{"formula": "Mg2BN2Br", "sg": "C2/c", "xc": "diffusion Monte Carlo on cohesion (with LDA's fixed nodes)", "DMC cohesive energy [eV per atom]": 4.63}
{"formula": "Mn2O(PO4)", "sg": "C2/c", "xc": "r2SCAN+U", "ρ [g/cm^3]": 3.97, "E_hull (compound itself excluded from the hull) [meV/atom]": 21}
{"formula": "Ga2 Ge1 Te1", "sg": "I-42d", "xc": "r2SCAN+rVV10", "volume [A^3/atom]": 26.1}
{"formula": "B2 Ta3", "sg": "P4/mbm", "xc": "r2SCAN", "modulus of rigidity (G) [GPa]": 200, "E [GPa]": 482}
{"formula": "ZnCoF6", "sg": "R-3", "xc": "r2SCAN+U", "modulus of rigidity (G) [GPa]": 35, "E [GPa]": 82}
{"formula": "Be2 S1 Se1", "sg": "P-4m2", "xc": "r2SCAN", "net magnetic moment μ [Bohr magnetons per atom]": 0.00}
{"formula": "MAB phase Mn2AlB2(010) surface", "xc": "r2SCAN", "γ_surf [J/m2]": 1.92}
{"formula": "Pt2 Y1 Zn4", "sg": "P42/mnm", "xc": "r2SCAN", "volume [A^3/atom]": 16.7}
{"formula": "MgHgCd2S4", "sg": "I-42m", "xc": "HSE06", "computed energy band gap [eV]": 2.21}
{"formula": "Mg2 Te3 Zn1", "sg": "Cc", "xc": "G0W0 with the Wannier-Mott model (from r2SCAN)", "remark": "with the binding by the Wannier-Mott model", "computed G0W0+BSE optical gap [eV]": 3.48, "lowest G₀W₀-BSE excitation energy at Q = 0 [eV]": 3.48}
{"formula": "Fe3 Si2 V1", "sg": "P-3m1", "xc": "r2SCAN", "ρ [g/cm^3]": 7.07, "E_hull (compound itself excluded from the hull) [meV/atom]": 18, "atomisation energy per atom [eV per atom]": 4.99, "DOS at E_F [per eV per atom]": 0.25}
{"formula": "MAX-phase Ti2GaC", "xc": "derived from VASP (r2SCAN) and from the RPA on formation and cohesion (on r2SCAN's orbitals)", "ΔE_f(RPA) − ΔE_f(DFT) [eV per atom]": 0.054}
{"formula": "Si7C", "sg": "P-43m", "xc": "r2SCAN", "ρ [g/cm^3]": 2.50, "E_hull (compound itself excluded from the hull) [meV/atom]": 261, "atomisation energy per atom [eV per atom]": 4.85, "DOS at E_F [per eV per atom]": 0.02}
{"formula": "Ag1 Pt5 Si1(113) surface", "sg": "P4/mmm", "xc": "r2SCAN", "vacuum work function [eV]": 5.23}
{"formula": "Li2O", "sg": "Fm-3m", "xc": "AFQMC on cohesion (with the RPA's size correction)", "atomisation energy per atom calculated with AFQMC [eV per atom]": 4.02, "relative correlation contribution to the cohesive energy [%]": 33.8, "experiment": "cohesive energy = 279 kcal/mol, or 4.03 eV per atom (298 K)"}
{"formula": "Ag1 F6 Ni3 O2", "sg": "P-3m1", "xc": "r2SCAN+U", "site magnetic moment (max.) [μB]": 1.26, "J_s [T]": 0.23, "magnitude of the spin polarisation of the Fermi-level density of states [%]": 100, "lowest energy among non-FM spin configurations, referenced to FM [meV per magnetic atom]": 13}
{"formula": "CdIn2GeN4", "sg": "I-42m", "xc": "DD-r2SCANH with spin-orbit coupling", "computed energy band gap [eV]": 1.22}
{"formula": "Ca3 Ge1 N3", "sg": "R-3", "xc": "r2SCAN", "ρ [g/cm^3]": 3.45, "E_hull (compound itself excluded from the hull) [meV/atom]": -3, "atomisation energy per atom [eV per atom]": 4.49}
{"formula": "H6 Mg1 Zr2(0001) surface", "sg": "R-3m", "xc": "r2SCAN", "γ_surf [J/m2]": 0.90}
{"formula": "Ba2 Cu1 Ge1 Si2", "sg": "Fmmm", "xc": "r2SCAN", "formation energy from the elements [eV per atom]": -0.53}
{"formula": "1T-ZrSe2", "sg": "P-3m1", "xc": "r2SCAN", "bulk elastic modulus [GPa]": 25}
{"formula": "In1 La3 O6", "sg": "Cmc21", "xc": "r2SCAN", "formation energy from the elements [eV per atom]": -3.21}
{"formula": "antiperovskite Fe3RhN", "sg": "Pm-3m", "xc": "r2SCAN", "site magnetic moment (max.) [μB]": 2.74, "J_s [T]": 1.98, "magnitude of the spin polarisation of the Fermi-level density of states [%]": 78, "lowest energy among non-FM spin configurations, referenced to FM [meV per magnetic atom]": 115.6, "experiment": "net moment = 1.66 μB/atom (from the saturation magnetisation)"}
{"formula": "cubic InN", "xc": "r2SCAN", "net magnetic moment μ [Bohr magnetons per atom]": 0.00}